First-principles data

Q: What does DFT-r2SCAN give for perovskite PrCoO3 [Pnma]?
A: The volume per atom is 10.9 Å³/atom.
Measurements on PrCoO3 (Pnma) find a volume of 10.89 Å³/atom (diffraction).

Task: estimate the r²SCAN+U result for Li7Fe11O20 [C2/m].
Answer: volume per atom 9.7 Å³/atom

Task: estimate the r²SCANh result for orthorhombic ZnUO₄ (zinc monouranate) [Cmmm].
Answer: volume per atom 12.4 Å³/atom

Q: What does DFT-r2SCAN give for hexagonal Sr₂CaSbBO₃ [P6₃/mmc]?
A: The volume per atom is 20.2 Å³/atom.

Q: What does DFT-r2SCAN give for orthorhombic CoIr₂ [Immm]?
A: The volume per atom is 13.2 Å³/atom.

Q: What does DFT-r2SCAN give for MgNi2Ga [Fm-3m]?
A: The volume per atom is 12.5 Å³/atom.

Q: What does DFT-r2SCAN give for Y2CoOs3Si4 [C222]?
A: The volume per atom is 16.2 Å³/atom.

Task: estimate the r²SCAN+rVV10 result for Ca2PbSnSe4 [Imm2].
Answer: volume per atom 27.0 Å³/atom

Task: estimate the DFT-r2SCAN result for trigonal V₇N₉ [P3̄1m].
Answer: volume per atom 9.3 Å³/atom

Q: What does r²SCAN+rVV10 give for orthorhombic Cs₂Th₃Ir₇Si₇ [Amm2]?
A: The volume per atom is 23.2 Å³/atom.

Q: What does DFT-r2SCAN give for Zr4SeS7 [P3m1]?
A: The volume per atom is 24.4 Å³/atom.

Task: estimate the DFT-r2SCAN result for monoclinic Hf₄Ta₂C₅ [C2/m].
Answer: volume per atom 13.0 Å³/atom

Task: estimate the DFT-r2SCAN result for tetragonal MgMnGa₂ [P4/mmm].
Answer: volume per atom 16.2 Å³/atom

Task: estimate the DFT-r2SCAN result for cubic Pd₇Al₈ [Pm3̄m].
Answer: volume per atom 14.8 Å³/atom

Q: What does r²SCAN+U give for monoclinic Ca₃V₂O₈ (tricalcium divanadate) [C2/m]?
A: The volume per atom is 12.9 Å³/atom.

Q: What does r²SCANh give for monoclinic TlCu₆Cd₆Al₅S₁₈ [Cm]?
A: The volume per atom is 20.9 Å³/atom.